At the HSE06 level, tetragonal ScAlSF₄ [P4/mmm] shows a calculated bandgap of 2.00 eV.

At the r²SCAN level, trigonal Li₂Ti₄O₉ [P3̄c1] shows a V/N of 10.3 Å^3/atom.

According to PBEsol, the orthorhombic K₂Pt₈P (140) surface [Amm2] has a specific surface energy of 1.31 J m⁻².

At the r2SCAN+rVV10 level, CaHf2SnS6 [C2/m] shows a density of 4.80 g/cm^3, an energy above the convex hull of competing phases of 64 meV/atom and an atomisation energy per atom of 5.38 eV per atom.

According to PBEsol, the (0001) surface of Y2Pd6B [R-3m] has a WF of 4.39 eV.

At the r²SCAN level, tetragonal PtVO₄ [I4₁md] shows a V/N of 10.3 Å^3/atom.

At the r2SCAN+rVV10 level, trigonal KAc₂AsTe₂ [P3̄m1] shows a ΔEf of -1.75 eV per atom.

According to r2SCAN+rVV10, tetragonal Na₆HgTe₃ [P4/nmm] has a ΔEf of -0.97 eV per atom.

At the r2SCAN+rVV10 level, orthorhombic BeAlZr₂Te₂ [Amm2] shows a V/N of 22.1 Å^3/atom.

At the r²SCAN level, rhombohedral Li₃Ti₃V₅Co₈Si₈ [R3m] shows a bulk elastic modulus of 187 GPa.

According to r2SCAN+U, LaFeGe2O7 [P3121] has a density of 4.93 g/cm^3.

According to r²SCAN, rhombohedral PbHfO₃ [R3c] has a calculated bandgap of 3.49 eV. In experiments on PbHfO3 (perovskite, Pbam), the band gap is 3.4 eV (optical measurement).

According to r²SCAN, cubic BaPt₃O₄ [Pm3̄n] has a V/N of 13.4 Å^3/atom.

According to HSE06, wurtzite MgTe [P6₃mc] has a calculated Eg^dir of 3.37 eV and a calculated band gap including spin-orbit coupling of 3.09 eV. Measurements on it find a band gap of 3.49 eV (β, wurtzite, direct).

According to r²SCAN, hexagonal TlBiS₂ [P6₃/mmc] has a ΔEf of -0.49 eV per atom.

According to r2SCAN+rVV10, trigonal BaW₂O₇ [P3̄] has a V/N of 14.8 Å^3/atom.